ZnSnAsP (P-4, tetragonal), 2 + 2 superlattice by HSE → theoretical bandgap 1.17 eV
Zn2Ga2O5 (R3m, rhombohedral) by HSE → theoretical bandgap 2.95 eV
NbRu2Zn (P4/mmm, tetragonal) by MS-PBEl → theoretical bandgap 0.00 eV
AuAl (P21/m, monoclinic) by HSE → theoretical bandgap 0.00 eV; vs experiment: band gap = 0 eV (monoclinic B31, metallic, no gap)
Ti2TaMoCu2 (P21/m, monoclinic), 2 + 2 superlattice by HSE → theoretical bandgap 0.00 eV
Ta2NbMo3 (R-3m, rhombohedral) by HSE → theoretical bandgap 0.00 eV
CdTiGa2 (P4/mmm) by HSE → theoretical bandgap 0.00 eV
LaPt4 (I4/mmm) by HSE → theoretical bandgap 0.00 eV
CuHg2GaSe2S2 (Cm, monoclinic), 2 + 2 superlattice by r²SCAN → theoretical bandgap 0.00 eV
SnAt2, ultrathin sheet, two layers, turned 180°, At over Sn by LDA (VWN) → theoretical bandgap 1.29 eV
MgHgCd2Se4 (P2221), 2 + 2 superlattice by r²SCAN → theoretical bandgap 0.96 eV
RbKCdO2 (I4mm, tetragonal) by HSE03 → theoretical bandgap 2.74 eV
fluorite-type SnO2 by WC → theoretical bandgap 0.31 eV; vs experiment: SnO2 (rutile, P42/mnm): band gap = 3.59 eV (direct forbidden)
NiTe, sheet, two layers, parallel, Te over a deeper Te by HSE06+D3(BJ) → theoretical bandgap 0.00 eV
GaTeSiAs, ultrathin sheet, two layers, parallel, Te over Te by HSE06+D3 → theoretical bandgap 1.50 eV
L12 TiPd3 by HSEsol → theoretical bandgap 0.00 eV
GdTaO4 (P2/c) by mBEEF → theoretical bandgap 4.24 eV
Ba4Mg3Cd (Im-3m, cubic) by GGA-PBEsol → theoretical bandgap 0.00 eV
chalcopyrite CuInS2 (I-42d, tetragonal) by r2SCAN0 → theoretical bandgap 2.08 eV; vs experiment: band gap = 1.55 eV (chalcopyrite, single crystal, 4.2 K, photoluminescence)
Ta2GaC (R3m, rhombohedral) by r²SCAN → theoretical bandgap 0.00 eV
Fe3Si (Pm-3n, cubic) by HSE → theoretical bandgap 0.00 eV; vs experiment: Fe3Si (Fm-3m): band gap = 0 eV (metallic, no gap)
Nb4PdIn (Cmmm, orthorhombic) by SCAN → theoretical bandgap 0.00 eV
Ba2CaMgPb2 (P21/c, monoclinic), 2 + 2 superlattice by GGA-PBEsol → theoretical bandgap 0.00 eV
2H-TaS2 by HISS → theoretical bandgap 0.00 eV